Simulation summary

CaCuSF [P4/nmm]
functional: r²SCAN+rVV10
formation energy: -2.32 eV per atom

LuYGa6 [P63/mmc]
functional: r2SCAN
calculated band gap: 0.00 eV

Sc2TaC2 [P-3m1]
functional: r2SCAN
shear modulus: 88 GPa
Young's modulus: 218 GPa

Nb$_5$SiB$_2$ [I4/mcm, no. 140], (102) surface plane
functional: r2SCAN
work function: 4.01 eV

BiMgO$_3$ [R3, no. 146]
functional: r2SCAN
lattice thermal conductivity along a at 300 K by the Boltzmann equation in r2SCAN: 3.49 W/(m K)
lattice thermal conductivity along b at 300 K by the Boltzmann equation in r2SCAN: 3.49 W/(m K)
lattice thermal conductivity along c at 300 K by the Boltzmann equation in r2SCAN: 3.61 W/(m K)
free path beyond which half of the heat is carried at 300 K by the Boltzmann equation in r2SCAN: 56.0 nm
mean lattice thermal conductivity with one isotope of each element at 300 K by the Boltzmann equation in r2SCAN: 3.54 W/(m K)
share of the heat-carrying phonons' scattering that is by four-phonon collisions at 300 K by the Boltzmann equation in r2SCAN: 6.0 %

NaZnAl [Imma, no. 74]
functional: r2SCAN
formation energy: -0.02 eV per atom

Mg$_3$ZnTe$_4$ [I$\bar{4}$2m, no. 121]
functional: r2SCAN
magnetic moment: 0.00 μB per atom

Rb$_2$CrO$_4$ [Pnma, no. 62], (010) surface plane, no spin
functional: r2SCAN
surface energy: 0.29 J/m²

Pt$_2$Te$_3$ [R$\bar{3}$m, no. 166], (0001) surface plane
functional: LDA
surface energy: 0.25 J/m²

AlGeTe$_3$ [P$\bar{3}$1m, no. 162], (0001) surface plane
functional: r²SCAN+D4
ionization energy: 5.55 eV

In2SbTe [P4/mmm], (111) surface
functional: r²SCAN+rVV10
surface energy: 0.52 J/m²

Ba$_3$In [P6$_3$/m, no. 176], (10$\bar{1}$0) surface plane
functional: r2SCAN
work function: 2.29 eV

Mg2MnWO6 [R3, rhombohedral]
functional: r²SCAN+U with independent particles and r²SCAN+U's gap, where absorption reaches 1 per μm
remark: by direct transitions alone, 0.07 eV above the indirect gap
photon energy at which absorption reaches 1 per μm: 2.50 eV

Bi$_3$OS$_3$ [P6$_3$/m, no. 176]
functional: r²SCAN+rVV10
magnetic moment: 0.00 μB per atom

Al$_2$SbP [P$\bar{4}$m2, no. 115]
functional: HSEsol
electronic permittivity: 8.80
lowest optical vibration at Γ: 103 cm⁻¹
highest vibration at Γ, with the longitudinal shift: 434 cm⁻¹

Al$_2$BiAs [I$\bar{4}$2d, no. 122], (211) surface plane
functional: r²SCAN+rVV10
surface energy: 0.80 J/m²

ZnTi4N3 [P63/mmc]
functional: r2SCAN
bulk modulus: 201 GPa

Bi$_4$Al$_2$S$_9$ [P$\bar{3}$c1, no. 165]
functional: derived from AMSET without the carriers' screening of phonons (r²SCAN's bands fitted to HSE06's, with spin-orbit coupling), and from the phonons' Boltzmann equation (r²SCAN+rVV10)
peak figure of merit with holes at 600 K for the lattice scaled from 300 K: 0.217

Nb$_6$FeAl [Pm$\bar{3}$, no. 200], (221) surface plane
functional: r2SCAN
surface energy: 2.45 J/m²

Mg2SiO4 [Fd-3m]
functional: r²SCAN+U
volume: 9.3 Å³ per atom
observed: volume 9.36 Å³/atom (diffraction)

Ga$_2$Se$_5$ [C2/m, no. 12]
functional: r²SCAN, of the electrons alone, at long wavelengths
birefringence: 1.176
refractive index: 2.963

YPdSn [Pnma, no. 62]
functional: the bands' velocities (r²SCAN, with PBEsol's spin-orbit correction)
plasma energy in r2SCAN, with any correction for spin-orbit coupling: 3.75 eV

MgZn$_3$Te$_4$ [I$\bar{4}$2m, no. 121]
functional: r2SCAN
density: 5.08 g/cm³
energy above competing phases: 12 meV/atom
cohesive energy: 2.57 eV/atom

NbMoS$_4$ [P$\bar{6}$m2, no. 187]
functional: rev-vdW-DF2
density: 4.80 g/cm³
energy above competing phases: 17 meV/atom
states at Fermi level: 0.44 per eV per atom